Computed values

DFT-r2SCAN run on Zn2Pt3 (space group R-3m, #166) finished: lattice parameter along the a axis = 2.785 angstrom, c = 33.05 angstrom, volumetric mass density = 16.06 g/cm3, average nearest-neighbour interatomic distance = 2.653 angstrom, mean bond length at the Zn site for 12-fold coordination = 2.721 angstrom
DFT-PBEsol run on A15 Cr3Pt finished: lattice parameter along the a axis = 4.617 angstrom, volumetric mass density = 11.85 g/cm3, average nearest-neighbour interatomic distance = 2.376 angstrom, mean bond length at the Pt site for 12-fold coordination = 2.581 angstrom; vs lab value: a = 4.706 Å (A15)
DFT-PBEsol run on B2 ScPd finished: lattice parameter along the a axis = 3.267 angstrom, volumetric mass density = 7.211 g/cm3, average nearest-neighbour interatomic distance = 2.829 angstrom, mean bond length at the Pd site for 8-fold coordination = 2.829 angstrom; vs lab value: a = 3.283 Å (experimental lattice constant quoted from earlier work)
DFT-r2SCAN run on ordered In2Se0.5S0.5 (space group Amm2, #38) finished: lattice parameter along the a axis = 6.029 angstrom, lattice parameter b = 4.038 angstrom, c = 12.73 angstrom, volumetric mass density = 6.111 g/cm3, average nearest-neighbour interatomic distance = 2.824 angstrom, mean bond length at the Se site for 6-fold coordination = 2.912 angstrom
DFT-r2SCAN run on ZrV2C (space group Cmcm, #63) finished: lattice parameter along the a axis = 3.175 angstrom, lattice parameter b = 9.247 angstrom, c = 7.006 angstrom, volumetric mass density = 6.623 g/cm3, average nearest-neighbour interatomic distance = 2.281 angstrom, mean bond length at the Zr site for 15-fold coordination = 2.867 angstrom
DFT-r2SCAN run on RuSb (space group Pnma, #62) finished: lattice parameter along the a axis = 5.876 angstrom, lattice parameter b = 3.821 angstrom, c = 6.593 angstrom, volumetric mass density = 10.00 g/cm3, average nearest-neighbour interatomic distance = 2.620 angstrom, mean bond length at the Sb site for 6-fold coordination = 2.676 angstrom; vs lab value: a = 5.961, b = 3.702, c = 6.58 Å (diffraction, on the paper's own axes)
DFT-HSE06 run on InNbO4 (space group P21212) finished: lattice parameter along the a axis = 4.811 angstrom, lattice parameter b = 5.137 angstrom, c = 5.865 angstrom, volumetric mass density = 6.225 g/cm3, average nearest-neighbour interatomic distance = 1.991 angstrom, mean bond length at the In site for 4-fold coordination = 2.082 angstrom
DFT-r2SCAN run on V6RhGa (space group Pm-3, #200) finished: lattice parameter along the a axis = 4.752 angstrom, volumetric mass density = 7.403 g/cm3, average nearest-neighbour interatomic distance = 2.427 angstrom, mean bond length at the V site for 14-fold coordination = 2.761 angstrom
DFT-r2SCAN run on CaGeN (space group P4/nmm) finished: lattice parameter along the a axis = 3.642 angstrom, c = 7.172 angstrom, volumetric mass density = 4.423 g/cm3, average nearest-neighbour interatomic distance = 2.012 angstrom, mean bond length at the Ca site for 5-fold coordination = 2.538 angstrom
DFT-PBEsol run on Cr2P (space group Fm-3m, #225) finished: lattice parameter along the a axis = 5.385 angstrom, volumetric mass density = 5.741 g/cm3, average nearest-neighbour interatomic distance = 2.332 angstrom, mean bond length at the P site for 8-fold coordination = 2.332 angstrom
DFT-r2SCAN run on LaAlTe2 (space group Pm, #6) finished: lattice parameter along the a axis = 4.516 angstrom, lattice parameter b = 4.420 angstrom, c = 6.357 angstrom, volumetric mass density = 5.879 g/cm3, average nearest-neighbour interatomic distance = 2.872 angstrom, interaxial angle β in the conventional cell = 110.4 deg
DFT-r2SCAN run on D022 NbAl3 finished: lattice parameter along the a axis = 3.834 angstrom, c = 8.578 angstrom, volumetric mass density = 4.579 g/cm3, average nearest-neighbour interatomic distance = 2.711 angstrom, mean bond length at the Al site for 12-fold coordination = 2.821 angstrom; vs lab value: a = 3.832, c = 8.597 Å (D0_22, polycrystal, about 0.9 at.% Ni dissolved, X-ray diffraction); NbAl3 (tetragonal, I4/mmm): density 4.46 g/cm³ (theoretical density)
DFT-r2SCAN run on LaZr2Si (space group Cmcm, #63) finished: lattice parameter along the a axis = 4.306 angstrom, lattice parameter b = 21.42 angstrom, c = 4.312 angstrom, volumetric mass density = 5.837 g/cm3, average nearest-neighbour interatomic distance = 3.002 angstrom, mean bond length at the Zr site for 10-fold coordination = 3.090 angstrom
DFT-PBEsol run on Y2CuInC (space group P4/mmm) finished: lattice parameter along the a axis = 4.988 angstrom, c = 3.853 angstrom, volumetric mass density = 6.377 g/cm3, average nearest-neighbour interatomic distance = 2.399 angstrom, mean bond length at the Y site for 2-fold coordination = 2.494 angstrom
DFT-r2SCAN run on ordered Hf0.5Zr0.5N (space group P6_3/mmc, #194) finished: lattice parameter along the a axis = 3.188 angstrom, c = 10.76 angstrom, volumetric mass density = 10.45 g/cm3, average nearest-neighbour interatomic distance = 2.248 angstrom, mean bond length at the N site for 6-fold coordination = 2.281 angstrom
DFT-HSE06 run on CsTlPdSe2 (space group Imm2, #44) finished: lattice parameter along the a axis = 3.813 angstrom, lattice parameter b = 8.207 angstrom, c = 10.03 angstrom, volumetric mass density = 6.363 g/cm3, average nearest-neighbour interatomic distance = 2.834 angstrom, mean bond length at the Pd site for 4-fold coordination = 2.495 angstrom
HSE06+D3 run on GaTeSiAs, two-dimensional crystal, bilayer, 0° twist, Te atop Si finished: lattice parameter along the a axis = 3.848 angstrom, average nearest-neighbour interatomic distance = 2.453 angstrom, geometric thickness (center to center of the outermost atoms) = 13.04 angstrom, interlayer separation d (center to center) = 8.277 angstrom
DFT-HSE06 run on zinc-blende BP (space group F-43m) finished: lattice parameter along the a axis = 4.519 angstrom, volumetric mass density = 3.008 g/cm3, average nearest-neighbour interatomic distance = 1.957 angstrom, mean bond length at the P site for 4-fold coordination = 1.957 angstrom; vs lab value: a = 4.538 Å (zincblende, 298 K), density 2.9 g/cm³ (sphalerite, low-temperature form)
DFT-r2SCAN run on Hf2ZrN (space group Cmmm, #65) finished: lattice parameter along the a axis = 4.860 angstrom, lattice parameter b = 9.082 angstrom, c = 3.200 angstrom, volumetric mass density = 10.87 g/cm3, average nearest-neighbour interatomic distance = 2.236 angstrom, mean bond length at the Zr site for 2-fold coordination = 2.430 angstrom
DFT-r2SCAN run on Ti2SnP (space group P63/mmc) finished: lattice parameter along the a axis = 3.499 angstrom, c = 13.61 angstrom, volumetric mass density = 5.647 g/cm3, average nearest-neighbour interatomic distance = 2.536 angstrom, mean bond length at the P site for 6-fold coordination = 2.415 angstrom
DFT-r2SCAN run on Hf2InN (space group R-3m) finished: lattice parameter along the a axis = 3.219 angstrom, c = 22.29 angstrom, volumetric mass density = 12.10 g/cm3, average nearest-neighbour interatomic distance = 2.451 angstrom, mean bond length at the Hf site for 3-fold coordination = 2.239 angstrom
DFT-r2SCAN run on Cr2CoB2 (space group Immm, #71) finished: lattice parameter along the a axis = 3.008 angstrom, lattice parameter b = 4.343 angstrom, c = 6.586 angstrom, volumetric mass density = 7.122 g/cm3, average nearest-neighbour interatomic distance = 1.967 angstrom, mean bond length at the Co site for 4-fold coordination = 1.988 angstrom
DFT-r2SCAN run on Mg2RuCu (space group P4/mmm, #123) finished: lattice parameter along the a axis = 4.164 angstrom, c = 3.422 angstrom, volumetric mass density = 5.967 g/cm3, average nearest-neighbour interatomic distance = 2.695 angstrom, mean bond length at the Cu site for 12-fold coordination = 2.778 angstrom
DFT-r2SCAN run on Ba2Ag2In (space group Immm, #71) finished: lattice parameter along the a axis = 4.944 angstrom, lattice parameter b = 6.329 angstrom, c = 10.08 angstrom, volumetric mass density = 6.371 g/cm3, average nearest-neighbour interatomic distance = 3.162 angstrom, mean bond length at the Ag site for 10-fold coordination = 3.331 angstrom
HSE06+D3 run on CaMgSbI, two-dimensional crystal finished: lattice parameter along the a axis = 4.603 angstrom, average nearest-neighbour interatomic distance = 2.989 angstrom, geometric thickness (center to center of the outermost atoms) = 11.03 angstrom
DFT-PBEsol run on MgCd2Ga (space group Cmcm, #63) (remark: doubtful: differences from other cells or methods may come from unequal k-meshes, smearings or other settings) finished: lattice parameter along the a axis = 3.137 angstrom, lattice parameter b = 11.10 angstrom, c = 9.204 angstrom, average nearest-neighbour interatomic distance = 2.900 angstrom, mean bond length at the Ga site for 11-fold coordination = 2.967 angstrom
DFT-r2SCAN run on PdAg2Se (space group Cmcm) finished: lattice parameter along the a axis = 8.158 angstrom, lattice parameter b = 6.233 angstrom, c = 5.839 angstrom, volumetric mass density = 8.974 g/cm3, average nearest-neighbour interatomic distance = 2.552 angstrom, mean bond length at the Ag site for 13-fold coordination = 3.085 angstrom
DFT-HSE06 run on BaMgBiH (space group P4/nmm, #129) finished: lattice parameter along the a axis = 4.710 angstrom, c = 9.555 angstrom, volumetric mass density = 5.823 g/cm3, average nearest-neighbour interatomic distance = 2.823 angstrom, mean bond length at the Bi site for 4-fold coordination = 2.959 angstrom
DFT-r2SCAN run on hcp In (space group P63/mmc) (remark: doubtful: the k-mesh, or the interpolation on it, may be too coarse) finished: lattice parameter along the a axis = 3.406 angstrom, c = 5.284 angstrom, average nearest-neighbour interatomic distance = 3.293 angstrom
DFT-r2SCAN run on rock-salt KBr (space group Fm-3m) finished: lattice parameter along the a axis = 6.609 angstrom, volumetric mass density = 2.738 g/cm3, average nearest-neighbour interatomic distance = 3.304 angstrom, mean bond length at the Br site for 6-fold coordination = 3.304 angstrom; vs lab value: a = 6.597 Å (rock salt), density 2.75 g/cm³ (cubic, specific gravity)
DFT-PBEsol run on CoAlGe (space group P4/nmm, #129) finished: lattice parameter along the a axis = 3.882 angstrom, c = 5.512 angstrom, volumetric mass density = 6.338 g/cm3, average nearest-neighbour interatomic distance = 2.446 angstrom, mean bond length at the Ge site for 10-fold coordination = 2.623 angstrom
DFT-r2SCAN run on Zr3In (space group Pm-3n, #223) finished: lattice parameter along the a axis = 5.646 angstrom, volumetric mass density = 7.169 g/cm3, average nearest-neighbour interatomic distance = 2.906 angstrom, mean bond length at the In site for 12-fold coordination = 3.156 angstrom